Q: What does GW (G₀W₀@PBE) give for body-centered tetragonal zinc(II) oxide?
A: The theoretical smallest direct gap is 1.799 eV.
Measurements on ZnO (P63mc) find a band gap of 3.2 eV (bulk).

Task: estimate the LAK result for Zn3Be3SSe5 in P3m1.
Answer: theoretical smallest direct gap 3.165 eV

Q: What does DFT-LDA give for WMo3S8 in Imm2?
A: The theoretical smallest direct gap is 1.515 eV.

Q: What does r2SCAN meta-GGA give for NiLuCsO3 in Imm2?
A: The theoretical smallest direct gap is 0.692 eV.

Q: What does DFT (PBE) give for titania in P3121 (cell parameters taken from GeO2)?
A: The theoretical smallest direct gap is 3.696 eV.
Experimentally, unstrained TiO2 (anatase, I41/amd) has a smallest direct gap of 3.98 eV (experiment quoted from earlier work).

Q: What does DFT (PBEsol) give for silicon carbide in P-6m2 (uniaxial strain ∥ [1-100]: +1%)?
A: The theoretical smallest direct gap is 1.887 eV.
As measured, unstrained SiC (cubic, F-43m) has a smallest direct gap of 6.0 eV (300 K).

Task: estimate the PW91 result for AlGaSc2N4 in Cm (biaxial ε∥ = -1.5%, (001) plane).
Answer: theoretical smallest direct gap 1.683 eV

Task: estimate the DFT (PBEsol) result for Ge3SiO8 in P2/m (+2.4% biaxial strain in the (010) plane, other dimensions held).
Answer: theoretical smallest direct gap 1.617 eV

Q: What does HSE06@PBE give for LiC in Immm (biaxial ε∥ = +1%, (010) plane)?
A: The theoretical smallest direct gap is 4.601 eV.

Q: What does WC give for NbTaLi2O6 in R3 (under an applied pressure of 4 GPa)?
A: The theoretical smallest direct gap is 3.539 eV.

Task: estimate the HSE06@PBE result for InGaAlN3 in P3m1 (+3.6% uniaxial strain along [0001]).
Answer: theoretical smallest direct gap 1.226 eV

Task: estimate the DFT-LDA result for HfSSe in P3m1 (uniaxial strain ∥ [1-100]: -1.5%) (remark: doubtful: the gap is so narrow that the bands may be crossed or inverted).
Answer: theoretical smallest direct gap 1.231 eV

Q: What does HSE06@PBE give for Cs2Mg2SbBi in P4mm?
A: The theoretical smallest direct gap is 1.306 eV.

Q: What does DFT (PBEsol) give for Pb2HfTiO6 in Pmm2 (+1% uniaxial strain along [010])?
A: The theoretical smallest direct gap is 2.315 eV.

Q: What does HSE06 hybrid DFT give for NbZrBaNaO6 in F-43m?
A: The theoretical smallest direct gap is 3.813 eV.

Q: What does HSE06+D3(BJ) give for GaAl2As2Sb in P3m1?
A: The theoretical smallest direct gap is 0.789 eV.